First-principles data

[HSE06+D3] RuN3O3Br in P63mc, on the lattice of FeN3O3Br: calculated smallest direct gap = 2.138 eV
[SCAN] Lu1 O3 Y1 in R-3c, no. 167: calculated smallest direct gap = 3.641 eV
[HSE06] ordered ZrMo1.5W0.5O8 in P1, no. 1: calculated smallest direct gap = 4.476 eV
[evGW0@r²SCAN] Cl in Cmce, at 3 GPa: calculated smallest direct gap = 5.962 eV
[HSE06@PBE] S1 Se1 W1, nanosheet: calculated smallest direct gap = 2.177 eV
[r²SCAN50] Al1 As1 Ga2 P2 in Pmm2, no. 25: calculated smallest direct gap = 4.218 eV
[HSE12] Cd1 Pb2 Sn1 Te4 in R3m, no. 160: calculated smallest direct gap = 1.123 eV
[SCAN0] barium magnesium fluoride in Cmcm, no. 63, +2% uniaxial strain along [010]: calculated smallest direct gap = 10.35 eV; vs measured: unstrained BaMgF4 (Cmc21): optical gap = 9.5 eV (absorption onset from transmission and excitation spectra)